According to CAM-B3LYP, hexagonal diamond Si (No. 194) has a calculated energy band gap of 3.76 eV. Experiment gives Si (P63/mmc) a band gap of 1.2 eV (4-layer polytype, optical transmission).

At the DD-r²SCANH level, B1 MgSe (+3.6% strain along [001], no Poisson relaxation) shows a calculated energy band gap of 3.15 eV. Measurements on unstrained MgSe (zinc blende, F-43m) find a band gap of 4.05 eV (300 K).

At the HSE12 level, Sc3AuIn2 (P4/mmm) shows a calculated energy band gap of 0.00 eV.

At the PBEsol+D3(BJ) level, trigonal BaSr<sub>2</sub>S<sub>3</sub> (No. 164) shows a calculated energy band gap of 2.17 eV.